First-principles data

At the r²SCAN level, Eu$_2$N$_4$ScTa (P2/m, No. 10) shows a B$_0$ of 182 GPa. According to r²SCAN, RaYMn2O5 (No. 123) has a magnetization M of 0.00 μ_B/atom. According to HSE06, BaMgHgAs2 (Pnma) has a calculated bandgap of 1.02 eV. At the r2SCAN+U level, F$_6$Fe$_2$Li (Cmmm, No. 65) shows a volume per atom of 11.4 A^3/atom. Experimentally, F6Fe2Li (P42nm) has a volume of 11.34 Å³/atom (diffraction). According to r2SCAN+U, FeScNbO6 (P1) has a magnetization M of 0.00 μ_B/atom. At the r2SCAN+rVV10 level, Cs$_2$NiSe$_2$ (P$\bar{1}$, No. 2) shows a formation energy of -0.97 eV atom⁻¹. At the r2SCAN+U level, Cs2NiFeO4 (I-4) shows a volume per atom of 18.1 A^3/atom. At the r²SCAN level, ILaN$_2$Th (Cmcm, No. 63) shows a formation energy of -1.90 eV atom⁻¹. According to r2SCAN+rVV10, Be$_3$P$_2$ (P$\bar{4}$m2, No. 115) has a volumetric mass density of 2.27 g/cm3, a formation energy with respect to competing phases of 7 meV per atom and a cohesive energy of the solid of 4.07 eV atom⁻¹. Experimentally, Be3P2 (cubic, Ia-3) has a density of 2.24 g/cm³ (298 K). According to PBE, O$_3$Rb$_2$ (I$\bar{4}$3d, No. 220) has a volumetric mass density of 3.52 g/cm3, a formation energy with respect to competing phases of -6 meV per atom, a cohesive energy of the solid of 3.09 eV atom⁻¹ and a D(E$_F$) of 1.96 per eV per atom. Experiment gives it a density of 3.53 g/cm³ (D7_3). At the r²SCAN level, Co$_2$KS$_4$Sc (P$\bar{3}$m1, No. 164) shows a magnetization M of 0.00 μ_B/atom. According to r²SCAN, KP$_2$Rh$_4$Zn$_2$ (I4/mmm, No. 139) has a magnetization M of 0.00 μ_B/atom. At the HSE06 level, BaFe$_2$O$_2$Se$_2$ (C2/m, No. 12) shows a calculated smallest valence-to-conduction band separation at the same k-point of 2.65 eV. According to r²SCAN, RaPt2 (Fd-3m) has a formation energy of -0.69 eV atom⁻¹. At the r²SCAN level, IO$_6$SrTl (P$\bar{6}$c2, No. 188) shows a formation energy of -1.19 eV atom⁻¹. According to r²SCAN, BBe$_2$LiO$_4$ (Pmn2$_1$, No. 31) has a volumetric mass density of 2.96 g/cm3, a formation energy with respect to competing phases of 7 meV per atom and a cohesive energy of the solid of 6.10 eV atom⁻¹. According to r²SCAN, Mn$_3$Pt$_4$Rh (I4/mmm, No. 139) has a formation energy of -0.58 eV atom⁻¹. At the r²SCAN level, Ca2NiCoN2 (Pmmm) shows a volumetric mass density of 4.23 g/cm3, a formation energy with respect to competing phases of -3 meV per atom and a cohesive energy of the solid of 4.59 eV atom⁻¹. According to r2SCAN+U, AuF$_6$NiRb$_2$ (P4/mmm, No. 123) has a formation energy of -2.22 eV atom⁻¹. According to r²SCAN, CoF3 (C2) has a volumetric mass density of 3.57 g/cm3, a formation energy with respect to competing phases of 38 meV per atom and a cohesive energy of the solid of 3.96 eV atom⁻¹. In the lab, CoF3 (R-3c) shows a cohesive energy of 3.77 eV per atom (heats of formation). In the lab, CoF3 (hexagonal, R-3c) shows a density of 3.88 g/cm³. According to r2SCAN+U, AgAsNiO$_4$ (R$\bar{3}$, No. 148) has a maximum on-site magnetic moment of 1.71 μ_B, a saturation magnetization of 0.00 T and an E(lowest non-FM order) − E(FM) of -4 meV per magnetic atom. At the PBE level, CoLaO$_2$ (R$\bar{3}$m, No. 166) shows a magnetization M of 0.00 μ_B/atom. According to r2SCAN+rVV10, IOsY (P$\bar{3}$m1, No. 164) has a formation energy of -0.90 eV atom⁻¹. At the r²SCAN level, B$_2$OsPtYb (C2/c, No. 15) shows a magnetization M of 0.00 μ_B/atom.